DFT results

Compound & Symmetry & Theory & Theoretical VBM–CBM gap [eV] & measured \\
\hline
Cu2ZnSiTe2S2 & No. 5 & r2SCANh & 1.77 & - \\
Si31C33 & P3m1 & DD-RSH-CAM & 2.76 & - \\
Ag3Cu3P2S8 & No. 1 & DFT-HSE06 & 2.34 & Ag1.5Cu1.5PS4 (alloy, Pmn21): band gap 2.37 eV (diffuse reflectance) \\
Y2IrAlH12 & No. 122 & DFT-HSE06 & 3.94 & - \\
CsAg3Hg2SnAs4Te2Se10 & P1 & r2SCAN+rVV10 & 0.76 & - \\
Ga2GeO5 & No. 12 & HSEsol & 4.76 & - \\
ordered Mg0.75Hg0.25Te & No. 215 & HSEsol & 1.97 & - \\
β-gallium selenide & - & TASK & 2.22 & band gap 2.09 eV (hexagonal) \\
RuIrSb5Te & No. 12 & DFT-HSE06 & 0.22 & - \\
PbSb2O6-type strontium metaantimonate & - & DFT-HSE06 & 4.83 & band gap 5.0 eV (powder, optical) \\
MgSc4N4 & No. 139 & DFT-r2SCAN & 0.00 & - \\
ordered Mg0.25Zn0.75Sb & No. 7 & DFT-HSE06 & 0.78 & - \\
ZnGa2GeAs4 & No. 121 & r2SCAN+rVV10 & 0.84 & - \\
BeB2C2 & No. 59 & DFT-HSE06 & 1.09 & - \\
LaInP2S6 & P21 & DFT-HSE06 & 2.37 & - \\
RuS2 & Pnnm & DFT-HSE06 & 1.74 & RuS2 (Pa-3): band gap 1.3 eV \\
BaSn5S6 & No. 31 & r2SCAN+rVV10 & 1.31 & - \\
ordered Na0.5Li0.5CuO2 & No. 10 & r2SCAN+U & 0.96 & - \\
In2Ga3O6N & No. 160 & DFT-HSE06 & 2.37 & - \\
CaTe2 & No. 205 & DFT-HSE06 & 2.59 & - \\
cubic SrF2 & Fm-3m & r2SCAN0 & 10.22 & - \\
HgSn8 & No. 25 & DFT-HSE06 & 0.39 & - \\
WMoS4 & P-6m2 & HSE06+D3 & 1.31 & WMoS4 (alloy, P63/mmc): band gap 1.4 eV (photoluminescence at ambient conditions) \\
zinc diarsenide (ZnAs2) & No. 33 & DFT-r2SCAN & 1.27 & ZnAs2 (P21/c): band gap 1.05 eV (a direct gap, at an unstated temperature, from exciton absorption spectra) \\